Calculated properties

[PBEsol] rutile SnO2, biaxially strained by -3.6% in the (100) plane, cell otherwise fixed (remark: without LO-TO splitting): highest phonon wavenumber at q = 0 (without LO–TO splitting) = 802 cm^-1 [measured: unstrained SnO2 (rutile, P42/mnm): highest zone-centre phonon = 779.2 cm⁻¹ (powder, Raman)]
[SevenNet-l3i5 (machine-learned potential)] tetragonal Mg3W2N6 (I4/mmm, No. 139) (remark: without LO-TO splitting): highest phonon wavenumber at q = 0 (without LO–TO splitting) = 1058 cm^-1
[PET-MAD-S 1.6 (machine-learned potential)] tetragonal HfNi2Si2 (I4/mmm, No. 139), at 5 GPa (remark: without LO-TO splitting): highest phonon wavenumber at q = 0 (without LO–TO splitting) = 555 cm^-1
[PBEsol] NbCo2Cu (P4/mmm), on the lattice of NbRh2Cu (remark: without LO-TO splitting): highest phonon wavenumber at q = 0 (without LO–TO splitting) = 188 cm^-1
[SevenNet-l3i5 (machine-learned potential)] cubic TiMo2 (Fd-3m, No. 227) (remark: without LO-TO splitting): highest phonon wavenumber at q = 0 (without LO–TO splitting) = 266 cm^-1
[r2SCAN] GeO2 (Pnma) (remark: without LO-TO splitting): highest phonon wavenumber at q = 0 (without LO–TO splitting) = 847 cm^-1 [measured: GeO2 (rutile, P42/mnm): highest zone-centre phonon = 870 cm⁻¹ (single crystal, B2g, Raman)]
[HSE06] hexagonal RbKNaAs (P6_3mc, No. 186) (remark: without LO-TO splitting): highest phonon wavenumber at q = 0 (without LO–TO splitting) = 155 cm^-1
[PBEsol] Li2GeSe3 (Cc) (remark: without LO-TO splitting): highest phonon wavenumber at q = 0 (without LO–TO splitting) = 383 cm^-1
[SevenNet-l3i5 (machine-learned potential)] monoclinic ordered Mg0.5Zn0.5O (C2/c, No. 15) (remark: without LO-TO splitting): highest phonon wavenumber at q = 0 (without LO–TO splitting) = 661 cm^-1
[HSE06] rhombohedral ZnTlAs3O6 (R3, No. 146) (remark: without LO-TO splitting): highest phonon wavenumber at q = 0 (without LO–TO splitting) = 832 cm^-1
[HSE06] hexagonal CdScAu2Si2 (P-6m2, No. 187) (remark: without LO-TO splitting): highest phonon wavenumber at q = 0 (without LO–TO splitting) = 333 cm^-1
[r2SCAN] trigonal AgAlS2 (P3m1, No. 156) (remark: without LO-TO splitting): highest phonon wavenumber at q = 0 (without LO–TO splitting) = 445 cm^-1
[r2SCAN] In6AlP7 (R3m) (remark: without LO-TO splitting): highest phonon wavenumber at q = 0 (without LO–TO splitting) = 441 cm^-1
[HSE03] rhombohedral MgCd2ZnS4 (R3m, No. 160) (remark: without LO-TO splitting): highest phonon wavenumber at q = 0 (without LO–TO splitting) = 374 cm^-1
[MACE-MPA-0+D3(BJ) (machine-learned potential)] rhombohedral BiAsSe3 (R3m, No. 160), at 2 GPa (remark: without LO-TO splitting): highest phonon wavenumber at q = 0 (without LO–TO splitting) = 234 cm^-1
[MACE-MPA-0 (machine-learned potential)] monoclinic Ca2HfNbN4 (P2/m, No. 10) (remark: without LO-TO splitting): highest phonon wavenumber at q = 0 (without LO–TO splitting) = 576 cm^-1